How well do first-principles methods describe C6H9NO5S (P21)?

### Volume
| source | value | notes |
|---|---|---|
| r2SCAN+rVV10 | 9 Å³/atom | calculated |
| experiment | 9.53 Å³/atom | 293 K, diffraction |